[PBE] IrPtNi2Si4 (space group Pm), +2% biaxial strain in the (100) plane: longest distance from Ir to its first shell of neighbours = 2.933 Å, strain normal to the (100) plane = -1.648 %
[PBEsol] ordered W0.5Mo0.5S2, atomically thin sheet, +2% uniaxial strain along a shortest lattice vector: lattice constant a = 3.207 Å, lattice constant b = 5.421 Å, mean distance to the nearest neighbour = 2.389 Å, height between the outermost atoms = 3.109 Å, shortest distance from Mo to its first shell of neighbours = 2.392 Å, longest distance from Mo to its first shell of neighbours = 2.404 Å
[PET-OMat-S (machine-learned potential)] Co2Ni2Al3 (space group R-3m): bulk modulus = 139 GPa
[Stillinger-Weber (force field)] Cd3Zn4S4Se3 (space group R3m): elastic constant C44 = 33.51 GPa
[PBE] AuCu2AsSe4 (space group P-42m): density of states within about 0.2 eV of the Fermi level = 0.565 states/eV per atom
[r2SCAN+D3(BJ)-ATM] KLaHf2O6 (space group P4/mmm) (remark: without LO-TO splitting): highest zone-center phonon frequency = 790 cm⁻¹
[MACE-MPA-0 (machine-learned potential)] MgHg2ZnO4 (space group Pmmm): lowest optical phonon at the zone centre (negative if imaginary) = -191.6 cm⁻¹
[PBEsol] GePbCSn (space group R3m): density of states within about 0.2 eV of the Fermi level = 0.295 states/eV per atom
[PBEsol] HfWS4 (space group Pc): density of states within about 0.4 eV of the Fermi level = 0.424 states/eV per atom
[PBE] hcp gold, -0.5% biaxial strain in the (11-20) plane (remark: doubtful): density of states within about 0.2 eV of the Fermi level = 0.316 states/eV per atom
[rev-vdW-DF2] ordered Sb2Se1.5Te1.5 (space group P2/m): formation energy = -0.18 eV per atom
[PBE] GeSi4C4Sn (space group P3m1), -1.6% biaxial strain in the (11-20) plane: lattice constant a = 3.278 Å, lattice constant c = 13.96 Å, density = 4.431 g/cm³, mean distance to the nearest neighbour = 1.948 Å, shortest distance from Ge to its first shell of neighbours = 2.277 Å, longest distance from Ge to its first shell of neighbours = 2.380 Å
[r2SCAN] MoTe4Br, sheet, +2% uniaxial strain in its plane, at right angles to a shortest lattice vector, other dimensions held: ionization potential = 5.24 eV
[PET-OMat-S (machine-learned potential)] MnFe3 (space group Pmm2): volume = 10.2 Å³ per atom
[PBE0] rock-salt LiBr (space group Fm-3m): calculated band gap = 7.10 eV [expt.: band gap = 7.95 eV (NaCl structure)]
[PBE] tetragonal CsPb2Cl5, at 2 GPa: volume = 28.1 Å³ per atom [expt.: CsPb2Cl5 (I4/mcm) at ambient pressure: volume = 30.19 Å³/atom (223 K, diffraction)]
[LDA] AlBCO, atomically thin sheet: calculated smallest direct gap = 2.300 eV
[PET-OMat-S (machine-learned potential)] ordered In0.6Ga0.4P0.2As0.8 (space group R3m): shear modulus (Hill average) = 29.23 GPa, Young's modulus (Hill average) = 74.10 GPa, elastic constant C11 = 96.02 GPa, elastic constant C12 = 32.82 GPa, elastic constant C13 = 28.26 GPa, elastic constant C33 = 107.8 GPa
[PBEsol] TiVO4, atomically thin sheet, +0.75% uniaxial strain in its plane, at right angles to a shortest lattice vector: density of states within about 0.2 eV of the Fermi level = 0.544 states/eV per atom, spin polarisation near the Fermi level = 99.79 %, largest spin moment on one atom = 0.936 μB, energy relative to the unstrained cell = 0.517 meV/atom, uniaxial stress, positive in tension = 1.061 N/m
[PW91] Ga3P2As (space group P3m1), +5.4% shear strain between [1-100] and [0001]: hole mass (harmonic mean over directions) = 0.176 m_e
[PET-MAD-S 1.6 (machine-learned potential)] ZnI2O6 (space group P2_1), -1.5% biaxial strain in the (001) plane: volume = 14.3 Å³ per atom
[PBE] HfNi2Si2 (space group I4/mmm), -2.4% biaxial strain in the (001) plane: lattice constant a = 3.663 Å, lattice constant c = 9.932 Å, density = 8.775 g/cm³, mean distance to the nearest neighbour = 2.377 Å, shortest distance from Si to its first shell of neighbours = 2.263 Å, longest distance from Si to its first shell of neighbours = 2.307 Å
[PBE] LaBiFe2O6 (space group R3), -4.5% biaxial strain in the (11-20) plane: net magnetic moment = 0.00 μB per atom
[PBE] alpha-quartz silica (space group P3_121), +2% biaxial strain in the (0001) plane: lattice constant a = 5.130 Å, lattice constant c = 5.495 Å, density = 2.390 g/cm³, mean distance to the nearest neighbour = 1.627 Å, shortest distance from O to its first shell of neighbours = 1.627 Å, longest distance from O to its first shell of neighbours = 1.628 Å [expt.: unstrained SiO2 (low quartz (α-quartz), P3121): a = 4.913 Å; unstrained SiO2 (β-quartz (low-temperature form, trigonal), P3121): density = 2.65 g/cm³ (293 K)]